Calculated properties

Cu2ZnSnS4 (space group Aem2) by PET-OMat-S (machine-learned potential) → relative energy E_rel (reference: I-42m ordering) 68.81 meV per atom
Ti4InP3 (space group P6_3/mmc) by r²SCAN → average DOS within approximately ±0.4 eV of the Fermi level 0.538 states/eV per atom, Voigt–Reuss–Hill shear modulus 72.18 GPa, Young's modulus (Voigt–Reuss–Hill average) 180.0 GPa, elastic modulus C11 199.8 GPa, elastic modulus C12 72.89 GPa, elastic modulus C13 83.37 GPa
B1 RbF, +2% uniaxial strain along [001] by vdW-DF-C09 (remark: doubtful) → hole effective mass m_h* harmonically averaged over directions 2.610 m₀
La2Pd3CuSi4 (space group P-4m2) by PET-OMAD-S (machine-learned potential) → K_0 118 GPa
Mo2VCr2N5 (space group R3m) by PBEsol (remark: doubtful) → density 7.643 g/cc, average nearest-neighbour interatomic distance 2.050 angstrom, a-axis length 2.920 angstrom, cell parameter along the c axis 36.79 angstrom, mean bond length between the Mo site and its 6 nearest neighbours 2.160 angstrom
Fe2InSi (space group P4/mmm), no spin by PBEsol (remark: doubtful: the average over energy may be far from the value at the Fermi level itself, and can even change the other way) → average DOS within approximately ±0.4 eV of the Fermi level 1.193 states/eV per atom
CrCoPt2 (space group P4/mmm), +4.5% biaxial strain in the (001) plane, other dimensions held by HSE12s (remark: doubtful: it relaxed to a cell whose proportions differ from the given one's by over 8%) → average DOS within approximately ±0.2 eV of the Fermi level 0.719 states/eV per atom, spin polarisation of the electronic states near the Fermi level -2.91 %, highest spin moment of any atom 3.901 μB, energy difference ΔE with respect to the unstrained lattice 234.1 meV per atom, mean biaxial stress (tension positive) 14.57 GPa
H2Ca2O3 (space group P-3m1), -0.8% uniaxial strain along [11-20] by r2SCAN+rVV10 (remark: doubtful) → hole effective mass m_h* harmonically averaged over directions 1.563 m₀
Cd2Ga2Sn3 (space group P1) by r²SCAN → density 7.057 g/cc, average nearest-neighbour interatomic distance 2.896 angstrom
TiNbMn2 (space group P4/mmm) by r²SCAN (remark: doubtful) → average DOS within approximately ±0.2 eV of the Fermi level 0.858 states/eV per atom, average electron speed at the Fermi level 3.715 10⁵ m/s, spin polarisation of the electronic states near the Fermi level -31.31 %, highest spin moment of any atom 2.047 μB
ordered Ga0.2Al0.8P0.2As0.8 (space group Imm2) by PBEsol+D3(BJ) → hole effective mass m_h* harmonically averaged over directions 0.229 m₀
ScPt6Ag (space group P4/mmm), +0.8% biaxial strain in the (001) plane by PBEsol → computed E_gap 0.00 eV
HfMoSe3Te (space group Pm) by r2SCAN+rVV10 → density 7.127 g/cc, average nearest-neighbour interatomic distance 2.636 angstrom, a-axis length 6.297 angstrom, length of lattice vector b 3.755 angstrom, cell parameter along the c axis 12.59 angstrom, conventional unit-cell parameter β 90.41 degrees
BaZrTi2O7 (space group C2) by MACE-MPA-0+D3(BJ) (machine-learned potential) → Voigt–Reuss–Hill shear modulus 34.87 GPa, Young's modulus (Voigt–Reuss–Hill average) 93.13 GPa, ν (Hill average) 0.336, v_L (polycrystal) 5.790 km/s, transverse wave speed c_T in a polycrystalline solid 2.881 km/s, Θ_D (elastic) 384.6 K
B19 WIr by r²SCAN → cell volume per atom 14.9 Å³ per atom [expt.: volume = 14.78 Å³/atom (diffraction)]
Fe2Co3PdNi2 (space group Cmmm) by EAM (force field) → Voigt–Reuss–Hill shear modulus 52.36 GPa, Young's modulus (Voigt–Reuss–Hill average) 141.2 GPa, ν (Hill average) 0.348, v_L (polycrystal) 4.989 km/s, transverse wave speed c_T in a polycrystalline solid 2.408 km/s, Θ_D (elastic) 354.2 K
Ga2AlN2P (space group Imm2) by GAM (remark: without LO-TO splitting) → highest-frequency Γ mode without LO–TO splitting 617 cm⁻¹
CoGaGe (space group Pnma), -2.25% biaxial strain in the (001) plane, other dimensions held by PBEsol → average DOS within approximately ±0.4 eV of the Fermi level 0.563 states/eV per atom, energy difference ΔE with respect to the unstrained lattice 13.43 meV per atom, mean biaxial stress (tension positive) -7.096 GPa
KInS2 (space group Pna2_1), +2% biaxial strain in the (100) plane by AM05 → computed minimum direct band gap 2.036 eV
CuAlTe2 (space group R3m) by r²SCAN → reflectance at 589 nm 29.03 %, n at 589 nm 3.262, extinction coefficient k at 589 nm 0.469, n at 193 nm 1.496, extinction coefficient k at 193 nm 2.228 [expt.: CuAlTe2 (chalcopyrite, I-42d): refractive index = 3.3]
Rh3Au (space group Cmmm), on the lattice of Pt3Au by r²SCAN → average DOS within approximately ±0.2 eV of the Fermi level 1.807 states/eV per atom, average electron speed at the Fermi level 2.946 10⁵ m/s
CdZn3Se4 (space group I-42m) by PBEsol → cell volume per atom 23.7 Å³ per atom
ordered In0.5Al0.5Te (space group I-42d) by PBEsol → formation enthalpy -0.24 eV atom⁻¹
ordered Hg0.2Cd0.8Te (space group Cm), on the lattice of HgZn4Te5 by PBEsol → average nearest-neighbour interatomic distance 2.665 angstrom, mean bond length between the Cd site and its 4 nearest neighbours 2.665 angstrom
C3H6NSb (space group C2/c) by r2SCAN+D3(BJ) → min. optical phonon freq. at Γ (imag. as negative) 23.00 cm⁻¹
V2Co (space group I4/mcm) by PBEsol → min. optical phonon freq. at Γ (imag. as negative) 163.4 cm⁻¹
Bi2RuFeO6 (space group P4/mmm), at 10 GPa by OFR2 → net spin moment 0.55 μ_B/atom
RhNi6Cu5 (space group Immm) by r²SCAN (remark: doubtful) → cell volume per atom 11.2 Å³ per atom
Pt3Ni5Ge3Si5 (space group Cm), at 9 GPa by r²SCAN → maximum first-shell bond length around platinum 2.809 angstrom, dilatation ΔV/V -4.596 %
CuAuAl2Se4 (space group I-4), at 1 GPa by HSEsol → computed minimum direct band gap 1.733 eV
Rh5Ni3 (space group I-4m2) by r2SCAN-L (remark: doubtful: it includes the strain energy of another functional's geometry) → formation enthalpy 0.06 eV atom⁻¹
Sc2C (space group P-3m1), -0.75% biaxial strain in the (0001) plane by LDA → average DOS within approximately ±0.2 eV of the Fermi level 0.901 states/eV per atom, average electron speed at the Fermi level 2.138 10⁵ m/s, mean biaxial stress (tension positive) -1.987 GPa